DFT results

With rSCAN, we obtain for ordered Ge₀.₇₅Si₀.₂₅ (#156) (-1.5% biaxial strain in the (0001) plane) a volume per atom of 21.6 A^3/atom.

When Sb2Te3 (R-3m) is measured, the volume is 31.24 Å³/atom (diffraction). With LDA, we obtain for Sb₂Te₃ (#166) a volume per atom of 31.0 A^3/atom.

Calculations on Ti5MoN6 (C2/m) (-3.6% uniaxial strain along [001]) with PET-MAD-S 1.6 (machine-learned potential) yield a volume per atom of 9.4 A^3/atom.

Calculations on C₂K₂Pd (#164) with PET-OMat-S+D3(BJ) (machine-learned potential) yield a volume per atom of 23.5 A^3/atom.

With MACE-MPA-0 (machine-learned potential), we obtain for MgSnGe2Sb4 (Cm) a volume per atom of 26.6 A^3/atom.

Calculations on ordered Sn₀.₅Ge₂.₅N₄ (#166) (-1.6% biaxial strain in the (11-20) plane) with r2SCAN yield a volume per atom of 10.2 A^3/atom.

Experiment gives Ti (P63/mmc) a volume of 17.66 Å³/atom (diffraction). With GFN1-xTB (tight binding), we obtain for Ti (P6/mmm) a volume per atom of 18.3 A^3/atom.

Calculations on zinc-blende AlP (#216) with PET-OMAD-S (machine-learned potential) yield a volume per atom of 20.5 A^3/atom.

In experiments on HfO4Si (I41/amd), the volume is 10.73 Å³/atom (diffraction). With vdW-DF-cx, we obtain for HfO₄Si (#65) a volume per atom of 10.3 A^3/atom.

In experiments on GaSe (P63/mmc), the volume is 24.24 Å³/atom (diffraction). Calculations on beta-GaSe (P63/mmc) with PET-OMat-S+D3(BJ) (machine-learned potential) yield a volume per atom of 24.5 A^3/atom.

Calculations on Bi₅Pd₃Rh₃Sb (#8) with MACE-MPA-0 (machine-learned potential) yield a volume per atom of 22.0 A^3/atom.

Calculations on MnSe₄SrTi (#74) (+3% biaxial strain in the (001) plane) with PET-OMat-S (machine-learned potential) yield a volume per atom of 27.2 A^3/atom.

Calculations on C₂SiTa (#156) with RPBE yield a volume per atom of 12.6 A^3/atom.

Calculations on KLaO₄Ru (#107) (+3% biaxial strain in the (001) plane) with r2SCAN yield a volume per atom of 14.1 A^3/atom.

Calculations on CaO₆PbTi₂ (#123) (at 4 GPa) with LDA yield a volume per atom of 11.2 A^3/atom.

Calculations on CoLuRh (#74) with PBEsol yield a volume per atom of 15.3 A^3/atom.